Simulation summary

compound	symmetry	case	method	remark	result	experiment
Ge₃As₆S	P2/m, #10	-	r2SCAN+rVV10	-	formation energy -0.1 eV/atom	-
NiPd₃Cu₂	Cmmm, #65	double counting: fixed, bands: r2scan, kelvin: 600	r2SCAN+DMFT at 600 K with a fixed double counting, paramagnetic	-	paramagnet's gap by DMFT 0.0 eV; paramagnet's largest lasting local moment along one axis by DMFT 0.70 μB; largest instantaneous local moment along one axis by DMFT 1.05 μB	-
LiBe₄BN₄	Pmmn, #59	-	diffusion Monte Carlo on cohesion (with LDA's fixed nodes)	-	cohesive energy by diffusion Monte Carlo 5.07 eV per atom	-
Rb₃LaF₆(100)	P2₁/c, #14	-	r²SCAN	perhaps lowered by a distortion	surface energy 0.3 J/m2	-
Cs₅AgS₂	P2₁/c, #14	-	HSE	-	calculated band gap 2.2 eV	-
Be₂(BO₃)(NO₃)	P2₁, #4	-	r²SCAN	-	volume 11 Å³/atom	-
AlGe	Cmcm	-	r²SCAN	-	density 4.21 g/cm³; cohesive energy 3.72 eV/atom; states at Fermi level 0.191 per eV per atom	-
Fe(BF₄)F	C2/c, #15	-	r2SCAN+U	-	calculated least direct gap 3.96 eV	-
Li₂BaGa₂Ge₂	R-3m, #166	-	r²SCAN	-	density 5.04 g/cm³; cohesive energy 3.18 eV/atom; states at Fermi level 0.093 per eV per atom	-
LaBiSbO6	P-31c	-	r2SCAN+rVV10	the magnetic order is undecided	largest atomic moment 0.13 μB; magnetisation 0.08 T; size of the spin polarisation at Fermi level 38 %	-
FeNb₅O₁₄	P-1, #2	-	r²SCAN	-	density 4.61 g/cm³; energy above competing phases 35 meV/atom; cohesive energy 6.54 eV/atom	-
ZrIBr	P31m, #157	-	r²SCAN	-	bulk modulus 15 GPa	-
BiNb₂O₇	Cc, #9	-	r2SCAN+rVV10	-	magnetic moment 0.0 μB/atom	-
TiHg	P4/mmm, #123	-	r²SCAN	-	volume 19 Å³/atom	volume 18.29 Å³/atom (diffraction)
Nb₂SiC	P6₃/mmc, #194	-	PBEsol+DMFT at 600 K with a fixed double counting, paramagnetic	-	paramagnet's gap by DMFT 0.0 eV; mass enhancement by DMFT 1.06; electronic heat capacity coefficient γ by DMFT, per formula unit 3.3 mJ/(mol K²); largest instantaneous local moment along one axis by DMFT 1.69 μB; paramagnet's largest lasting local moment along one axis by DMFT 0.09 μB	-
ZnBe₃P₂N₆	P1, #1	-	DD-RSH-CAM with spin-orbit coupling	-	calculated band gap 6.9 eV	-
ScMoN₂	Fd-3m, #227	no spin	r²SCAN	-	volume 10 Å³/atom	-
NaCr4N4	I4/m	-	r²SCAN	-	shear modulus 61 GPa; Young's modulus 155 GPa	-
V₂MnC	P6₃/mmc, #194	-	r²SCAN	-	density 5.84 g/cm³; cohesive energy 5.39 eV/atom; states at Fermi level 0.593 per eV per atom	-
Cu₂O(SeO₄)	C2/c, #15	-	r2SCAN+U+rVV10	-	density 5.20 g/cm³; energy above competing phases 61 meV/atom	-
MoSbS4	P-1	-	r2SCAN+rVV10	-	largest atomic moment 0.70 μB; magnetisation 0.00 T; lead of parallel spins over the best other order -18 meV per magnetic atom	-
NbNi₃P₃	P6₃/mmc, #194	-	r2SCAN+rVV10	-	formation energy -0.5 eV/atom	-
BaSrMgWO₆	F-43m, #216	-	r²SCAN	-	density 6.82 g/cm³; energy above competing phases 11 meV/atom; cohesive energy 6.06 eV/atom	-
InVO₄	Pbcn, #60	-	r²SCAN	-	electronic permittivity by r2SCAN 6.05	-